How well do first-principles methods describe K2Gd2Sb2Se9 (C2/m)?

Volume
- lab: 28.18 Å³/atom (diffraction)
- calculated, r2SCAN+rVV10: 27.82 Å³/atom